Simulation summary

Ba<sub>8</sub>AuIn<sub>2</sub> in C2/m | GAM (remark: doubtful: it includes the strain energy of another functional's geometry) | formation energy -0.1 eV/atom
Cd<sub>2</sub>SePo in I-42d | GGA-PBEsol | formation energy -0.4 eV/atom
MgCdZnO3 in C2/m | LDA (remark: doubtful: it includes the strain energy of another functional's geometry) | formation energy -2.1 eV/atom
Sc<sub>4</sub>Ir<sub>2</sub>Pt in R-3m | GGA-PBEsol | formation energy -1.0 eV/atom
ordered ZrSi<sub>1.25</sub>Ge<sub>0.75</sub> in Cm | r²SCAN+SOC | formation energy -0.6 eV/atom
Ba3Sr3Mg2 in Immm | GGA-PBEsol | formation energy 0.0 eV/atom
Na3Ba2SrAsSb2 in Amm2 | PET-MAD-S 1.6 (machine-learned potential) | formation energy -1.1 eV/atom
Sr4Ca2SnGeTe8 in C2/m | SG4 (remark: doubtful: it includes the strain energy of another functional's geometry) | formation energy -1.2 eV/atom
NiSnSb in R-3m | optB88-vdW (remark: doubtful: it includes the strain energy of another functional's geometry) | formation energy -0.1 eV/atom
Mo<sub>4</sub>CoGaSe<sub>2</sub>S<sub>6</sub> in R3m | GGA-PBEsol | formation energy -0.7 eV/atom
D019 WCo<sub>3</sub> in P6<sub>3</sub>/mmc | GGA-PBEsol | formation energy -0.1 eV/atom
PdPtGe in P63mc | PET-OMAD-S (machine-learned potential) | formation energy -0.5 eV/atom
Ti<sub>4</sub>Rh<sub>2</sub>Pt<sub>2</sub>CuAg<sub>3</sub>Al<sub>4</sub> in I-42m | GGA-PBEsol | formation energy -0.6 eV/atom
Pt2ZnAu in C2/c | HSE | formation energy -0.3 eV/atom
CaYTeSe in R3m | r²SCAN | formation energy -1.9 eV/atom
ordered SiSe<sub>0.25</sub>S<sub>0.75</sub> in P1 | RPA@r²SCAN | formation energy -0.5 eV/atom
AgTl<sub>3</sub>Te<sub>2</sub> in P2<sub>1</sub>/c | r²SCAN | formation energy -0.3 eV/atom; vs experimental value: formation enthalpy = -149 kJ/mol (at 298 K, by electromotive force measurements)
TiCrP in P-62m | r²SCAN | formation energy -0.9 eV/atom
Cd<sub>6</sub>SO<sub>5</sub> in R3 | optB88-vdW (remark: doubtful: it includes the strain energy of another functional's geometry) | formation energy -1.2 eV/atom
TaSnS<sub>4</sub> in P2<sub>1</sub>/m, two-dimensional structure, 1 layer | rev-vdW-DF2 (remark: doubtful: it includes the strain energy of another functional's geometry) | formation energy -0.7 eV/atom
CsCl<sub>2</sub> in I4/mmm | MACE-MPA-0 (machine-learned potential) | formation energy -1.5 eV/atom
MgCu<sub>2</sub>SiS<sub>2</sub>Se<sub>2</sub> in Fmm2 | LAK (remark: doubtful: it includes the strain energy of another functional's geometry) | formation energy -0.8 eV/atom
InGa<sub>6</sub>P<sub>4</sub>Sb<sub>3</sub> in Cm | PET-OMat-S (machine-learned potential) | formation energy -0.2 eV/atom
ordered In<sub>0.5</sub>Ga<sub>0.5</sub>S in Cm, two-dimensional structure, 1 layer | r²SCAN+D3(BJ) | formation energy -0.6 eV/atom